compound & symmetry & case & method & remark & result & experiment \\
\hline
LaScIn2O6 & R-3 & +0.8% uniaxial strain along [11-20] & r²SCAN & - & unit-cell edge length a 5.529 Å; lattice parameter c 17.13 Å; theoretical density 5.568 g/cm3; mean nearest-neighbor separation 2.152 Å; minimum distance from In to its nearest neighbors 2.114 Å; maximum distance from In to its first-shell neighbors 2.313 Å & - \\
Cd$_{4}$Hg$_{2}$Se$_{2}$TeS$_{3}$ & No. 5 & at 6 GPa & HSE06 & - & theoretical band gap 1.28 eV & - \\
rhombohedral LaAlO3 & R-3c & -4.5% biaxial strain in the (0001) plane, other dimensions held & r2SCAN+D3(BJ)-ATM & - & frequency of the lowest Γ-point optical mode (negative values denote imaginary frequencies) 189.4 1/cm; mean high-frequency relative permittivity 4.468; polarization-averaged long-wavelength refractive index 2.114; linear birefringence (e-ray index minus o-ray index) -0.002 & unstrained LaAlO3 (R-3c): refractive index 2 (at 1240 nm, spectroscopic ellipsometry); unstrained LaAlO3 (perovskite, R-3c): electronic permittivity 4.51 (single crystal, FTIR reflectivity with factorized TO-LO fit) \\
YSc$_{2}$N & No. 166 & - & MS-PBEl & - & mean atomic volume 20.2 Å³ per atom & - \\
Ta3ZrW2 & P4/mmm & +3% uniaxial strain along [001] & HSE06 & without LO-TO splitting & highest Γ-point phonon frequency 182 1/cm & - \\
Hf$_{3}$ZrN & No. 221 & - & r²SCAN & - & isotropic Poisson ratio (VRH) 0.272; longitudinal sound velocity v$_{l}$ (polycrystalline) 4.698 km s⁻¹; polycrystalline transverse sound velocity 2.631 km s⁻¹; θ$_{D}$ from elastic constants 331.3 K & - \\
ZrTa2TiB4 & Pmm2 & - & PBEsol & without LO-TO splitting & highest Γ-point phonon frequency 710 1/cm & - \\
Hg$_{2}$ZnSTe$_{2}$ & No. 8 & - & HSE06 & - & theoretical band gap 0.51 eV & - \\
AuGeAs$_{2}$ & No. 12 & at 20 GPa & BLYP & - & mean atomic volume 18.3 Å³ per atom & - \\
BaSb2Te4 & R-3m & - & LDA & without LO-TO splitting & highest Γ-point phonon frequency 173 1/cm & - \\
hexagonal Ni$_{3}$In & - & +3% biaxial strain in the (11-20) plane & N12 & - & net magnetic moment μ 0.07 μB per atom & - \\
SbTaO4 & I41/a & - & evGW@r2SCAN & - & theoretical band gap 3.64 eV & SbTaO4 (Pna21): band gap 3.7 eV (powder, diffuse reflectance) \\